DFT results

rock-salt titanium(III) nitride, (001) facet, 8.5 Å thick layer / AM05 / calculated bandgap energy 0.0 eV [experimental value: bulk TiN (rock-salt (B1), Fm-3m): band gap 0 eV (a metal, no gap)]
ordered AlP0.5Sb0.5 in R3m, No. 160, (11-20) facet, 14.4 Å thick layer / HSE06 / calculated bandgap energy 0.9 eV
ScInAl2N4 in P3m1 / PBEsol / calculated bandgap energy 1.6 eV
SiGeO4 in Cmmm, (010) surface, 9.3 Å film / PBE / calculated bandgap energy 1.8 eV
MoPt2-type VNi2 / r²SCAN / calculated bandgap energy 0.0 eV
umangite (Cu3Se2) / rVV10 / calculated bandgap energy 0.0 eV
MnSbSe2I in C2/m / HSE06 / calculated bandgap energy 1.5 eV
monoclinic arsenic(III) selenide in P21/c, No. 14 / PBE0@PBE / calculated bandgap energy 2.7 eV [experimental value: band gap 1.99 eV (single crystal, 10 K, electroabsorption)]
iron platinum in R-3m, No. 166, (11-20) facet, 9.4 Å thick layer / PBEsol / calculated bandgap energy 0.0 eV [experimental value: bulk FePt (P4/mmm): band gap 0 eV (metallic, no gap)]
Cd3HgZnTe5 in Cm, No. 8, (010) facet, 4.5 Å thick layer / HSE06@PBE / calculated bandgap energy 2.6 eV
TiSnS4 in P2/m, No. 10, two-dimensional (2D) nanosheet, 1 layer thick / r²SCAN / calculated bandgap energy 0.3 eV
sodium bismuth disulfide in Fdd2, No. 43, (010) facet, 8.8 Å thick layer / PBE+D3(BJ) / calculated bandgap energy 1.2 eV [experimental value: NaBiS2 (alloy, Fm-3m): band gap 1.4 eV (nanostructure, optical absorption)]
Ge6SiC in P3m1, No. 156, (11-20) facet, 9.5 Å thick layer / PBEsol (remark: doubtful: the gap is so narrow that the bands may be crossed or inverted) / calculated bandgap energy 0.0 eV
LiCrSSe in R3m, No. 160, (11-20) facet, 3.6 Å thick layer / vdW-DF-cx / calculated bandgap energy 0.0 eV
tetragonal lead titanium oxide in P4mm, No. 99 / PBE0 / calculated bandgap energy 4.0 eV
α-quartz SiO2 in P3221, (0001) surface, 11.0 Å film / HSE06@PBE / calculated bandgap energy 5.5 eV [experimental value: bulk SiO2 (α-quartz, P3121): band gap 8.9 eV]
AlVC2 in P63mc / PBEsol / calculated bandgap energy 0.6 eV
ordered InP0.2As0.8 in R3m, No. 160, (11-20) facet, 8.6 Å thick layer / PBE / calculated bandgap energy 1.0 eV
K4CdAsP in R3m / r²SCAN / calculated bandgap energy 1.1 eV
3C-carborundum in F-43m, No. 216 / PBE / calculated bandgap energy 1.4 eV [experimental value: band gap 2.3 eV (3C, indirect)]
BaBiO2Br in I4mm, No. 107, (100) facet, 8.1 Å thick layer / HSE06 / calculated bandgap energy 3.0 eV
SnSi2Ge3C6 in Cm, No. 8 / HSE06 / calculated bandgap energy 2.0 eV
wolframite-type ScTaO4 in P2/c / PBE / calculated bandgap energy 4.0 eV
cotunnite-type calcium dihydride in Pnma, No. 62, (010) facet, 7.1 Å thick layer / LDA / calculated bandgap energy 2.9 eV